First-principles data

According to rVV10, α-GeSe (Pnma) has a theoretical minimum vertical band gap of 0.932 eV. Experiment gives it a smallest direct gap of 1.15 eV (single crystal, room-temperature absorption).
At the PET-OMAD-S (machine-learned potential) level, BInN2 (P-4m2, tetragonal) (remark: doubtful: the cell and its end members may not have kept one structure) shows a mixing enthalpy with respect to F-43m BN and F-43m InN of 598.2 meV atom⁻¹.
At the rev-vdW-DF2 level, an ultrathin sheet of CdCl2-type Cl2Co (2 layers thick) shows a conduction band minimum below the vacuum level of 6.27 eV.
At the optB88-vdW level, Se4SnTa (P2/m, monoclinic) shows a N(E) within ~0.4 eV of E_F of 0.363 states/eV per atom.
According to DFT (PBE), the (110) surface of chalcopyrite CuGaSe2 (I-42d) (7.9 Å film) has an ionization energy of 5.12 eV.
At the PBE+D3(BJ) level, TiSn2S2Se4 (P3m1) shows a lattice constant a of 3.671 Å and a length of lattice vector c of 17.69 Å.
According to HSE06@PBE, the (110) surface of MgCdTe2 (I-42d) (4.6 Å film) has a theoretical minimum vertical band gap of 3.111 eV.
At the DFT (PBE) level, the (001) surface of PdAu2 (I4/mmm) (6.0 Å film) shows a work function φ of 5.18 eV.
At the DFT (PBE) level, aluminum replacing molybdenum (AlMo) in ordered W0.5Mo0.5Te2 (P-6m2, hexagonal) (substituted fraction x = 1/4) (remark: doubtful: it includes the strain energy of another functional's geometry) shows a substitutional energy of 2.12 eV.
At the HSE06@PBE level, a neutral oxygen monovacancy (VO) in sinoite (N2OSi2) (30-atom host supercell) shows a theoretical maximum gap around the Fermi energy of 5.659 eV and a theoretical energy gap between occupied and unoccupied states of 5.659 eV.
According to DFT (PBE), the (100) face of ordered Cd0.5Hg0.5Se (Pmn21, orthorhombic) (d_slab = 11.0 Å) has an ionization energy of 5.57 eV.
According to r2SCAN meta-GGA, the (100) surface of TaW2Si6 (C2/m) (7.9 Å film) has a surface energy of 2.38 J/m².